Calculated properties

formula & symmetry & system & method & calculated minimum direct band gap [eV] & expt. \\
\hline
HfPtSi & F-43m, no. 216 & at 16 GPa & PBE0 & 3.599 & - \\
Sc2GeSiO7 & Cm & +2.4% biaxial strain in the (010) plane & GW (G0W0 from PBE) & 6.897 & - \\
SnSrTi2O6 & P4mm, no. 99 & - & DFT-PBE & 2.253 & - \\
w-boron nitride & - & -0.75% (0001) biaxial strain & GW (G0W0 from PBEsol) & 10.32 & BN (hexagonal (layered), P63/mmc): smallest direct gap = 6.42 eV (film, 300 K, photocurrent excitation spectroscopy) \\
Sr2PbHfO6 & Fm-3m, no. 225 & - & rSCAN & 3.183 & - \\
Pb2ZrGeO6 & Amm2, no. 38 & - & optB86b-vdW & 2.508 & - \\
cubic cesium calcium bromide & - & - & DFT-HSE06 & 5.867 & - \\
Ag3PS4 (silver thiophosphate) & I-42m, no. 121 & - & DFT-PBE & 1.156 & Ag3PS4 (Pmn21): optical gap = 2.43 eV (at room temperature, by diffuse reflectance) \\
Bi3AlO6 & R3, no. 146 & -1.5% (0001) biaxial strain & PBE0@PBE & 4.350 & - \\
Pb2ZrSnO6 & Amm2 & - & HSE06@PBE & 3.401 & - \\
cubic rubidium sulfide & - & at 3 GPa & GW (G0W0 from PBE) & 4.561 & - \\
In2GaP3 & I-4m2, no. 119 & -3% (110) biaxial strain & HSE06@PBE & 1.619 & - \\
B3NPAs & Cm, no. 8 & - & GFN1-xTB (tight binding) & 0.398 & - \\
InAlPAs & Pmm2 & +3.6% shear strain between [100] and [010] & DFT (LDA) & 0.762 & - \\
HfTi2SiO8 & Pmmm, no. 47 & - & B3LYP & 3.142 & - \\
Ag2Na2Cl3Br & Pmm2, no. 25 & - & PBE+D3 & 2.284 & - \\
rutile-type silica & - & under +3.6% shear between [100] and [001] & GLLB-SC & 8.935 & unstrained SiO2 (P42/mnm): optical gap = 8.75 eV (single crystal, 290 K, optical absorption threshold) \\
Sc2GaN3 & P-3m1, no. 164 & at 3 GPa & DFT-r2SCAN & 2.429 & - \\
CdP4 (cadmium tetraphosphide) & P2_1/c, no. 14 & - & revTPSS & 0.659 & optical gap = 1.0 eV (monoclinic, polycrystal, 300 K, optical absorption edge) \\
Mg3ZnO4 & Pm-3m, no. 221 & +1% (001) biaxial strain & PBEsol+U & 3.025 & - \\
P-gold(I) bromide & - & [100] axis strained uniaxially by +2% & GW (G0W0 from PBEsol) & 2.523 & - \\
CdZnSn4O10 & Amm2, no. 38 & - & HSE06@PBE & 2.558 & - \\
O3-NaScO2 & R-3m, no. 166 & - & DFT-PBE & 4.694 & - \\
Sn3PbS2Se2 & - & two-dimensional crystal & DFT-r2SCAN & 1.457 & - \\